compound & space group & functional & result & observed \\
\hline
BaSe₃ & P4̄2₁m & GLLB-SC & calculated band gap 2.07 eV & band gap = 1.6 eV (powder, optical absorption edge) \\
Zn₂HgCd₃S₆ & P3m1 & r2SCAN meta-GGA & volume 23.5 Å³ per atom & - \\
Pd₂PtSc & P4/mmm & HSE06 hybrid DFT & density of states within about 0.2 eV of the Fermi level 0.449 states/eV per atom; mean Fermi velocity 5.337 10⁵ m/s; shear modulus (Hill average) 73.02 GPa; Young's modulus (Hill average) 191.8 GPa; elastic constant C11 234.8 GPa; elastic constant C12 155.9 GPa & - \\
bcc In & - & r2SCAN meta-GGA & volume 26.6 Å³ per atom & In (I4/mmm): volume = 26.02 Å³/atom (diffraction) \\